Computed values

PET-OMat-S (machine-learned potential) predicts that a neutral As vacancy (site 1 of 3) in Ga5As3Sb2 [Cm] (30-atom cell, from the pure elements) has a formation enthalpy of 2.8 eV.
HSEsol predicts that a (110) slab of TiO2 (thickness of about 12 Å, with substitution of the outermost O by Se) (remark: doubtful: this k-mesh is coarse for a metal) has a work function Φ of 4.7 eV.
DFT-PBEsol predicts that a (001) slab of FeB-type TiSi [Pnma, no. 62] (5.0-Å-thick slab) (remark: doubtful: it includes the strain energy of another functional's geometry) has a specific surface energy of 2.6 J/m2.
DFT (LDA) predicts that a (110) slab of CsCl-type RbBr [Pm-3m, no. 221] (11.5-Å-thick slab) has a specific surface energy of 0.2 J/m2.
DFT-r2SCAN predicts that an I(Te) center (3-fold site) in ordered Sb2Se1.5Te1.5 [P-1, no. 2] (site fraction 1/9) (remark: doubtful: it includes the strain energy of another functional's geometry) has a ΔE_sub of 0.1 eV.
DFT-PBEsol predicts that a (100) slab of AgCu2Cl3 [I-4m2, no. 119] (5.7-Å-thick slab) has an E_vac − E_VBM of 5.0 eV.
DFT-PBEsol predicts that a (110) slab of Ag2Cu2Al [I4mm, no. 107] (4.2-Å-thick slab) has a work function Φ of 4.6 eV.
PET-OMAD-S (machine-learned potential) predicts that a (010) slab of Ga3PAsSb [Cm, no. 8] (6.1-Å-thick slab) has a specific surface energy of 0.7 J/m2.
PET-MAD-S 1.6 (machine-learned potential) gives the (100) surface of orthorhombic OsB2 [Pmmn] (5.7 Å film) a specific surface energy of 2.7 J/m2.
SevenNet-0 (machine-learned potential) gives ordered Sc0.75Al0.25N [Pm-3m, no. 221] a B_0 of 215 GPa.
DFT-r2SCAN predicts that ordered Na0.25Li0.75F [Pm-3m, no. 221] has a max. Γ phonon freq. (computed cell) of 490.5 1/cm and an E_mix (ref. LiF and NaF, both Fm-3m) of 73.75 meV per atom.
HSE06@PBE gives the (10-10) surface of wurtzite GaP [P63mc] (13.3 Å film) a calculated VBM–CBM gap of 2.0 eV. In the lab, GaP (P63mc) shows a band gap of 2.19 eV (nanostructure, film, 10 K, photoluminescence excitation).
r2SCAN+SOC gives a (001) slab of rock-salt HfC [Fm-3m, no. 225] (13.9-Å-thick slab) a work function Φ of 4.1 eV. In the lab, HfC (Fm-3m) shows a work function of 3.47 eV (298 K).
PBE+D3(BJ) predicts that gray selenium (Se) has a unit cell dimension a of 4.065 angstrom and a lattice constant c of 5.132 angstrom. Measurements on Se (P3221) find a = 4.366, c = 4.959 Å (hexagonal (hP3)).
HSE06@PBE predicts that a (010) slab of Ga2AsN [Cm, no. 8] (16.0-Å-thick slab) has a calculated VBM–CBM gap of 1.8 eV.
SevenNet-0 (machine-learned potential) predicts that a (110) slab of HfPtBi [I4mm, no. 107] (4.8-Å-thick slab) has a specific surface energy of 0.8 J/m2.
DFT-PBEsol gives a neutral V(Ga) center (next to 3 C and 1 O) in Ga2CO [P3m1, no. 156] (cell size N_atoms = 36) a mean outward displacement of first-shell atoms from the defect site of 0.143 angstrom and a max. displacement of host atoms of 0.174 angstrom.
WC predicts that a (110) slab of SnP [I4mm, no. 107] (10.8-Å-thick slab) (remark: doubtful: it includes the strain energy of another functional's geometry) has a specific surface energy of 0.6 J/m2.
DFT-PBEsol gives vacancy-ordered double perovskite Cs2SnCl6 [Fm-3m] a B_0 of 11 GPa.
DFT-r2SCAN gives a neutral Pb(Te) center in PbCdTe2 [R-3m, no. 166] (cell size N_atoms = 28) a density of states within about 0.4 eV of the Fermi energy of 0.167 states/eV per atom.
DFT-PBE predicts that the (111) surface of PtIn2 [Fm-3m] (11.2 Å film) has a density of states within about 0.2 eV of the Fermi energy of 0.510 states/eV per atom.
DFT-PBEsol predicts that a (001) slab of ZrSiO4 (thickness of about 13 Å, with substitution of the outermost O by Se) has an average nearest-neighbour interatomic distance of 1.817 angstrom, a vertical height h between the lowest and highest atoms of 13.98 angstrom and a nearest-neighbour separation between a substitutional atom and the host film of 2.259 angstrom.
DFT-PBE predicts that a (110) slab of 3C-SiC (H-terminated 4.6 Å slab) has an EA of 2.5 eV.
r2SCAN+rVV10 gives an isolated sheet of TaWS4 [Cm, no. 8] (number of layers: 3) a work function Φ of 6.0 eV.